PET-OMAD-S (machine-learned potential) run on trigonal CuAgPdSb (space group P3m1) (remark: without LO-TO splitting) finished: highest Γ-point phonon frequency = 203 1/cm
DFT (PBEsol) run on Li4SiO4 (space group Cmcm) (remark: without LO-TO splitting) finished: highest Γ-point phonon frequency = 922 1/cm
PET-OMat-S (machine-learned potential) run on open-framework Si (Si24) (remark: without LO-TO splitting) finished: highest Γ-point phonon frequency = 510 1/cm [lab value: Si (diamond cubic, Fd-3m): highest zone-centre phonon = 520.4 cm⁻¹ (Raman spectroscopy)]
PW91 run on tetragonal ZrGeO4 (space group P-4m2) (remark: without LO-TO splitting) finished: highest Γ-point phonon frequency = 681 1/cm [lab value: ZrGeO4 (I41/a): highest zone-centre phonon = 802 cm⁻¹ (powder, Raman spectroscopy)]